BaCaSb (100) (P4/nmm), thickness t = 9.9 Å by MACE-MPA-0 (machine-learned potential) → surface energy γ 0.37 J m⁻²
CoNi₂Cu₂Al₅ (P4mm), Mn substituting for Cu (Mn_{Cu}) (next to 8 Al, 5 Cu and 1 Ni), substitution level 1/8 by GGA-PBEsol (remark: doubtful) → net magnetic moment of the simulation cell (spin only) 2.486 Bohr magnetons
LaPdAg₂In₄ (10-10) (R-3m), thickness t = 6.7 Å by HSE06 hybrid DFT (remark: doubtful: it includes the strain energy of another functional's geometry) → surface energy γ 0.86 J m⁻²
Ta2NbO6 (P42/mnm) by r2SCAN meta-GGA → ΔE_f -2.83 eV/atom
Al₂MoO₆ (001) (P4₂/mnm), thickness t = 4.3 Å by r2SCAN-L → IP 5.76 eV
FeAs₄ (001) (C2/m), thickness t = 4.6 Å by rev-vdW-DF2 (remark: doubtful: it includes the strain energy of another functional's geometry) → surface energy γ 1.10 J m⁻²
CoOsF₆ (R-3) by HLE16 → maximum spin magnetic moment on a single atom 2.675 Bohr magnetons
Sc₅Pt₄Sn (110) (P4/mmm), thickness t = 9.2 Å by PET-OMat-S (machine-learned potential) → surface energy γ 0.99 J m⁻²
Cs₂GeCl₅Br (I4mm) by MACE-MPA-0 (machine-learned potential) → shear modulus (VRH average) 4.68 GPa, isotropic Young's modulus in the Voigt–Reuss–Hill (VRH) scheme 11.28 GPa, elastic stiffness constant C11 12.90 GPa, elastic stiffness constant C12 2.71 GPa, elastic stiffness constant C13 3.06 GPa, elastic stiffness constant C33 13.87 GPa
TaReS4 (P-1), Cl substituting for S (site 3 of 4), 1 in 24 by rVV10 → energy of substitution -0.37 eV
SnGe₄SiN₈ (F-43m) by GGA-PBEsol → ΔE_f -0.16 eV/atom
VSnS2Se2 (P-3m1) by DFT-LDA → density of states within about 0.4 eV of the Fermi energy 0.391 states/eV per atom, spin polarization near E_F 62.47 %, maximum spin magnetic moment on a single atom 1.344 Bohr magnetons
RbCaCl₃ (R3c), neutral Rb on the Ca site (Rb_{Ca}), 40-atom host supercell, chemical potentials taken from the elemental phases by r2SCAN+D3(BJ) → ΔE_f 5.53 eV
Hf₃Te₂ (I4/mmm), free-standing 2D crystal, 1-layer-thick film by r2SCAN+rVV10 → energy of cleavage 0.45 J m⁻²
TaMn2Fe2Cd (C2) by AM05 (remark: doubtful: it includes the strain energy of another functional's geometry) → enthalpy of mixing ΔH_mix from the F-43m end members TaFe₄Cd and TaMn₄Cd 10.24 meV/atom
WMn₄Ru (F-43m), Mo substituting for W (Mo_{W}), substitution level 1/4 by MACE-MPA-0 (machine-learned potential) → energy of substitution 0.01 eV
LiYbPb (P-6m2), (11-20) surface, 7.3 Å film by SOGGA → vacuum work function 3.60 eV
Hf2FeCu (P4/mmm), (110) surface, 4.4 Å film by GGA-PBEsol → vacuum work function 3.96 eV
SrCu (P6₃/mmc), Pt substituting for Cu (Pt_{Cu}) (site 2 of 2), substitution level 1/16 by HISS → density of states within about 0.4 eV of the Fermi energy 0.458 states/eV per atom
TaCo₄Cu (F-43m) by r2SCAN meta-GGA → cell parameter a 6.616 Å
cubic MgO₂, B substituting for O (B_{O}), 12.5% B-doped by DD-RSH-CAM → theoretical largest energy gap near the Fermi level 4.227 eV, theoretical highest occupied to lowest unoccupied eigenvalue gap 4.227 eV, net magnetic moment of the simulation cell (spin only) 1 Bohr magnetons, maximum spin magnetic moment on a single atom 0.298 Bohr magnetons [experimental value: MgO2 (Pa-3): optical gap 4.41 eV (nanostructure, UV-Vis absorption)]
Ru₂Cu₇Al₃ (P3m1), neutral Cu vacancy (V_{Cu}) (next to 4 Al, 7 Cu and 3 Ru), supercell of 36 atoms by r2SCAN meta-GGA → mean outward NN displacement Δr around the defect -0.170 Å, largest displacement magnitude among host-lattice atoms 2.206 Å
ZrCo₅ (F-43m), neutral Co vacancy (V_{Co}) (16-fold site), supercell of 24 atoms by GAM → density of states within about 0.4 eV of the Fermi energy 1.399 states/eV per atom, spin polarization near E_F -70.44 %, net magnetic moment of the simulation cell (spin only) 27.64 Bohr magnetons, maximum spin magnetic moment on a single atom 1.869 Bohr magnetons
Co2AsTe2 (P63/mmc), sheet, 1 layer by r2SCAN+D3(BJ) → ΔE_f -0.12 eV/atom